DFT results

lutecium (space group P63/mmc) | GGA-PBEsol | density of states N(E) averaged over approximately E_F ± 0.2 eV 1.627 states/eV per atom | G_VRH 35.95 GPa | Young's modulus (Voigt–Reuss–Hill average) 87.06 GPa | elastic stiffness c11 99.73 GPa | elastic stiffness c12 29.24 GPa | elastic stiffness c13 23.16 GPa [measured: shear modulus 27.2 GPa (hcp), Young's modulus 68.6 GPa, C11 86.23 GPa (hcp, single crystal, 300 K), C12 32 GPa (single crystal, ultrasonic), C13 28 GPa (single crystal)]
AgAl3 (space group P-6m2) | vdW-DF2 | density of states N(E) averaged over approximately E_F ± 0.2 eV 0.336 states/eV per atom | Fermi-surface average of v_F 10.78 10⁵ m/s